DFT results

## rock-salt BaTe (space group Fm-3m)
r²SCAN+rVV10 results
volume per atom: 43.2 Å³/atom
observed: volume 42.62 Å³/atom (diffraction)

## cubic Laves phase NdIr2
B3LYP results
ΔHf: -0.90 eV atom⁻¹
observed: formation enthalpy -203 kJ/mol (give or take 0.016, by direct synthesis calorimetry)

## Re2P (space group No. 62)
RPBE results
volume per atom: 14.0 Å³/atom
observed: volume 13.62 Å³/atom (diffraction)

## α-LiIO3
B3LYP results
remark: of the electrons alone, at long wavelengths
optical index n: 1.76
birefringence Δn: 0.132
observed: refractive index 1.86 (single crystal), size of the birefringence 0.1406 (α, single crystal, at 1060 nm)

## Ce7Ni3 (space group P63mc)
GGA-PBEsol results
remark: it relaxed far from the starting structure
ΔHf: -0.11 eV atom⁻¹

## Pt2Al3 (space group No. 164)
revPBE results
a-axis length: 4.259 Å
unit cell dimension c: 5.254 Å
observed: a = 4.208, c = 5.172 Å (Ni2Al3 type)

## NaCl-type SrO
BLYP results
νTO(Γ): 184 cm⁻¹
observed: zone-centre TO phonon 227 cm⁻¹

## ZnIn2Te4 (space group I-4)
HSE results
a-axis length: 6.213 Å
unit cell dimension c: 12.479 Å
observed: a = 6.122, c = 12.24 Å (defect chalcopyrite, 298 K)